First-principles data

| formula | symmetry | expt. | functional | remark | calculated bandgap [eV] |
|---|---|---|---|---|---|
| ZrMoN2 | #194 | - | DFT (r2SCAN) | - | 0.0 |
| SrZnBi2 | I4/mmm | - | DFT-PBEsol | - | 0.0 |
| HfMnGe | #62 | - | DFT (r2SCAN) | - | 0.0 |
| Ba2YBiO6 | #12 | - | hybrid DFT (HSE06) | - | 3.9 |
| NiTeO4 | #13 | - | hybrid DFT (HSE06) | - | 2.6 |
| PbY2Te4 | #12 | - | hybrid DFT (HSE06) | - | 1.2 |
| Sm2TlH2 | I4/mmm | - | DFT (r2SCAN) | 4f levels left out | 0.0 |
| In2TeS2 | I41md | - | DD-RSH-CAM with spin-orbit coupling | - | 2.9 |
| Ca(N3)2 | #70 | - | hybrid DFT (HSE06) | - | 4.8 |
| Ca2TiO4 | #91 | - | r²SCANh | - | 4.6 |
| KCu2VSe4 | #40 | - | DD-RSH-CAM with spin-orbit coupling | - | 2.2 |
| sillimanite (Al2SiO5) | Pnma | band gap 9.1 eV (single crystal, XPS valence edge plus core-level electron energy loss onset) | hybrid DFT (HSE06) | - | 7.1 |
| GdV2O4 | Pnma | - | hybrid DFT (HSE06) | - | 0.8 |